DFT results

| crystal | space group | case | theory | remark | result | experiment |
|---|---|---|---|---|---|---|
| Lu3GeS2(10-1) slab | C2/c, #15 | - | DFT-r2SCAN | - | surface formation energy 0.77 J m-2 | - |
| cesium copper oxide Cs3CuO3 | P-1, #2 | - | DFT-r2SCAN | - | calculated E_g 1.36 eV | - |
| dysprosium zirconium antimonide DyZrSb | I4/mmm, #139 | - | r2SCAN+rVV10 | 4f moments left out; the magnetic order is undecided | net spin moment 0.05 Bohr magnetons per atom | - |
| ZnSe2O5(101) slab | Pbcn, #60 | - | r2SCAN+rVV10 | - | surface formation energy 0.54 J m-2 | - |
| lithium copper oxide LiCu2O3 | Immm, #71 | - | r2SCAN+U+rVV10 | - | ΔH_f -1.08 eV per atom | - |
| molybdenum oxide MoO3 | P6_3/m, #176 | - | DFT-r2SCAN | - | ΔH_f -2.02 eV per atom | MoO3 (Pnma): formation enthalpy -712 kJ/mol, or -1.84 eV/atom (298 K) |
| thallium niobium selenide TlNbSe3 | P2_1/c, #14 | - | r2SCAN+rVV10 | - | bulk modulus 35 GPa | - |
| Si4TeO11(01-12) slab | R-3c, #167 | - | DFT-r2SCAN | - | surface formation energy 1.08 J m-2 | - |
| iron cobalt boride Fe5CoB2 | Pmn2_1, #31 | (120) surface | DFT-r2SCAN | - | work function Φ 3.78 eV | - |
| calcium magnesium antimonide CaMg2Sb2 | P-3m1, #164 | temperature: 300, grain: 50 | DFT-r2SCAN | - | largest principal value of the r2SCAN BTE lattice thermal conductivity tensor at 300 K 5.63 W/(m K); isotopically pure average lattice thermal conductivity at 300 K (r2SCAN, BTE) 5.47 W/(m K); four-phonon scattering rate of heat-carrying phonons normalized to their total rate at 300 K (Boltzmann equation, r2SCAN functional) 7.0 %; Λ_50 at 300 K (phonon BTE, r2SCAN) 44.1 nm; κ_lat along the a axis at 300 K from the phonon Boltzmann equation in r2SCAN 5.63 W/(m K); κ_L along b at 300 K (r2SCAN, phonon BTE) 5.63 W/(m K) | thermal conductivity 4.55 W/(m K) (polycrystal, 295 K, laser flash) |
| BaCa2Ge3O9 | P-1, #2 | temperature: 300 | DFT-r2SCAN | - | lattice contribution to the c-axis thermal conductivity at 300 K from Boltzmann transport theory at the r2SCAN level 2.50 W/(m K) | - |
| NiSeS | I4/m | - | r2SCAN+rVV10 | - | density ρ 4.96 g/cm^3; E_compound − E_competing phases 160 meV atom⁻¹; cohesive energy (E_coh) 3.81 eV per atom; density of states at the Fermi energy 0.42 per eV per atom | - |
| sodium iron platinum oxide NaFePtO4 | P2_1/c, #14 | - | Boltzmann equation in r2SCAN+U | without scattering by spins | r2SCAN+U anisotropy ratio (max/min) of the lattice thermal conductivity at 300 K 1.5; lowest directional κ_L at 300 K (r²SCAN+U) 6.90 W/(m K); directionally averaged κ_L at 300 K (BTE, r2SCAN+U) 8.35 W/(m K) | - |
| lanthanum cobalt oxide LaCoO3 | R-3c, #167 | (12-32) surface, no spin | DFT-r2SCAN | - | surface formation energy 1.69 J m-2 | - |
| CuBTe2 | I-42d | - | r2SCAN+rVV10 | - | density ρ 6.40 g/cm^3; E_compound − E_competing phases 138 meV atom⁻¹; cohesive energy (E_coh) 3.76 eV per atom | - |
| HfO | P-62m | compare: mixture | RPBE | - | V_0 (RPBE) 12.99 A^3/atom; RPBE formation energy -2.322 eV per atom | - |
| WSeS | P-3m1, #164 | - | DFT-HSE06 | - | calculated E_g 1.41 eV | WSeS (P3m1): optical gap 1.9 eV (film, 1 layer, 0 K, photoluminescence) |
| Cs4Te3SeS2 | P1, #1 | - | DD-RSH-CAM with spin-orbit coupling | - | calculated DD-RSH-CAM E_g(min. direct) − E_g(fundamental) 0.04 eV | - |
| lanthanum molybdenum nitride LaMoN3 | R3c, #161 | - | DFT-r2SCAN | - | net spin moment 0.00 Bohr magnetons per atom | - |
| magnesium niobium oxide MgNb6O16 | Cm, #8 | temperature: 300 | DFT-r2SCAN | - | largest principal value of the r2SCAN BTE lattice thermal conductivity tensor at 300 K 6.15 W/(m K); isotopically pure average lattice thermal conductivity at 300 K (r2SCAN, BTE) 5.14 W/(m K); four-phonon scattering rate of heat-carrying phonons normalized to their total rate at 300 K (Boltzmann equation, r2SCAN functional) 6.2 %; Λ_50 at 300 K (phonon BTE, r2SCAN) 23.8 nm; κ_lat along the a axis at 300 K from the phonon Boltzmann equation in r2SCAN 5.11 W/(m K); κ_L along b at 300 K (r2SCAN, phonon BTE) 6.15 W/(m K) | - |
| intermetallic Sc3CoGa11(001) slab | P4/mmm, #123 | no spin | DFT-r2SCAN | - | surface formation energy 1.06 J m-2 | - |
| Co2Ga2GeO8 | C2/m, #12 | temperature: 300 | Boltzmann equation in PET-MAD, on a structure that the potential relaxed and DFT didn't | - | wave-like tunneling fraction of κ_L at 300 K from the Boltzmann transport equation with a machine learning potential 1.00 %; fractional four-phonon scattering rate Γ_4/Γ_tot of heat-carrying phonons at 300 K from the Boltzmann transport equation (BTE) using an ML interatomic potential 6.0 %; mean free path above which phonons carry half of the heat at 300 K (Boltzmann transport, machine-learned potential) 86.9 nm; BTE-calculated a-axis lattice thermal conductivity κ_L at T = 300 K using a machine learning potential (MLP) 11.64 W/(m K); κ_ph,b (300 K, MLIP + BTE) 38.53 W/(m K); MLIP-based BTE lattice thermal conductivity along c at 300 K 17.50 W/(m K) | - |
| barium neodymium phosphide Ba2Nd7P6 | R-3m, #166 | - | r2SCAN+rVV10 | - | cell volume per atom 31.0 A^3/atom | - |
| YScTe3Se | P-1, #2 | temperature: 600, bands: hse06, carriers: electrons, doping: 19 | strained cells' levels (r2SCAN, without spin-orbit coupling) | - | CBM deformation potential E_def 5.5 eV | - |
| strontium gold telluride Sr2AuTe | R-3m, #166 | - | r2SCAN+rVV10 | - | net spin moment 0.00 Bohr magnetons per atom | - |
| SbNOF6 | I213 | - | r2SCAN+rVV10 | - | density ρ 3.66 g/cm^3; E_compound − E_competing phases -67 meV atom⁻¹; cohesive energy (E_coh) 3.68 eV per atom | - |
| YGe2Si | Cmcm | (010) surface | r2SCAN+rVV10 | - | work function Φ 4.80 eV | - |
| intermetallic DyCuAl3 | I4mm, #107 | - | DFT-r2SCAN | - | ΔH_f -0.49 eV per atom | - |
| intermetallic CuBe | Pm-3m, #221 | spin-orbit: if heavy | isotropic Eliashberg theory in r2SCAN | - | isotropic Eliashberg T_c (r2SCAN, SOC-corrected where applicable) 0.0 K | - |
| Sr2AgCu2V3O12 | Fddd | - | r2SCAN+U | - | ΔH_f -2.18 eV per atom | - |
| barium platinum telluride Ba2PtTe | Fm-3m, #225 | temperature: 600, bands: hse06, carriers: electrons, doping: 19 | strained cells' stresses (r2SCAN+rVV10) | - | longitudinal elastic constant supplied to AMSET 62 GPa | - |
| ZnGa2SnN4 | Pmn21 | - | DFT-r2SCAN | - | ΔH_f -0.36 eV per atom | - |